DFT results

1. ZrFe6Ge6 (P6/mmm): r2SCAN meta-GGA largest atomic moment 2.54 μB, magnetisation 0.00 T, size of the spin polarisation at Fermi level 0.00 %, lead of parallel spins over the best other order -33 meV per magnetic atom; vs expt.: ordered moment 1.96 μB (for Fe, 2 K, powder neutron diffraction)
2. alpha-NaVO3 (C2/c): the Bethe-Salpeter equation for an X-ray absorption spectrum (on r2SCAN's bands) (remark: at one of O's 3 sites) cross-section at the first peak of the O K edge by the Bethe-Salpeter equation 2.72 Mb
3. Er5Ni3Al3Ge4 (erbium nickel aluminum germanide) (Pmmn, #59): r2SCAN meta-GGA (remark: 4f moments left out) net magnetic moment 0.00 μB/atom
4. Fe8Ga2Ge (iron gallium germanide) (C2/m, #12): r2SCAN meta-GGA volume 12.4 Å³/atom
5. NiAs-type scandium monotelluride: the bands' velocities (r2SCAN, with PBEsol's spin-orbit correction) plasma energy in r2SCAN 3.12 eV
6. ordered Ga0.75Al0.25N (Pm, #6): G₀W₀@r2SCAN (with r2SCAN's spin-orbit coupling added) computed least direct gap by G0W0 with spin-orbit coupling 4.11 eV, computed excess of the least direct gap over the band gap by G0W0 with spin-orbit coupling 0.00 eV
7. Cd4SiSe6 (Cc): r2SCAN+rVV10 density 5.52 g/cm³, energy above competing phases -15 meV/atom, cohesive energy 3.08 eV/atom; vs expt.: density 5.5591 g/cm³ (α, monoclinic, calculated from lattice parameters, X-ray)
8. KMgAs (P4/nmm): HSE06 with spin-orbit coupling computed band gap 1.92 eV
9. Cr3RhN (chromium rhodium nitride) (Pm-3m, #221): r2SCAN meta-GGA chroma C* 4, lightness L* 80, redness a* 1, yellowness b* 4, least plasma energy over polarisations 3.26 eV, ratio of the second-greatest to the greatest of the three principal plasma energies 0.96
10. ordered Ga0.5Al0.5P (P-4m2, #115): r2SCAN meta-GGA volume 20.4 Å³/atom
11. Al2Si2O7 (C2/c, #15): HSE06 hybrid DFT lattice thermal conductivity along a at 300 K by the Boltzmann equation in HSE06 21.43 W/(m K), lattice thermal conductivity along b at 300 K by the Boltzmann equation in HSE06 20.17 W/(m K), lattice thermal conductivity along c at 300 K by the Boltzmann equation in HSE06 23.62 W/(m K), free path beyond which half of the heat is carried at 300 K by the Boltzmann equation in HSE06 141.9 nm, mean lattice thermal conductivity with one isotope of each element at 300 K by the Boltzmann equation in HSE06 21.90 W/(m K), share of the heat-carrying phonons' scattering that is by four-phonon collisions at 300 K by the Boltzmann equation in HSE06 8.3 %
12. Ca2TiSnO6 (P21/c), temperature: 300: Boltzmann equation in r2SCAN mean lattice thermal conductivity in r2SCAN at 300 K 5.77 W/(m K), lattice thermal conductivity in its worst direction at 300 K by the Boltzmann equation in r2SCAN 5.55 W/(m K), ratio of the best direction's lattice thermal conductivity to the worst's at 300 K by the Boltzmann equation in r2SCAN 1.11, mean width of the phonons, as a share of their frequency, at 300 K by the Boltzmann equation in r2SCAN 2.18 %, share of the lattice thermal conductivity that is tunnelling between modes at 300 K by the Boltzmann equation in r2SCAN 11.65 %
13. Li4MnSn2Se7 (lithium manganese tin selenide) (Cc, #9): HSE06 hybrid DFT computed band gap 2.47 eV
14. Nd-Mg-Cu compound NdMgCu4 (F-43m, #216): r2SCAN meta-GGA density 7.31 g/cm³, energy above competing phases 0 meV/atom, states at Fermi level 0.44 per eV per atom
15. Mg4TiN4 (magnesium titanium nitride) (P-1, #2): r2SCANh volume 11.8 Å³/atom
16. Li2FeSiO4 (Pmn21), temperature: 300: r2SCAN+U (remark: without scattering by spins) lattice thermal conductivity in its best direction at 300 K by the Boltzmann equation in r2SCAN+U 14.14 W/(m K), mean lattice thermal conductivity with one isotope of each element at 300 K by the Boltzmann equation in r2SCAN+U 10.14 W/(m K), lattice thermal conductivity along a at 300 K by the Boltzmann equation in r2SCAN+U 14.14 W/(m K), lattice thermal conductivity along b at 300 K by the Boltzmann equation in r2SCAN+U 7.12 W/(m K), lattice thermal conductivity along c at 300 K by the Boltzmann equation in r2SCAN+U 8.87 W/(m K)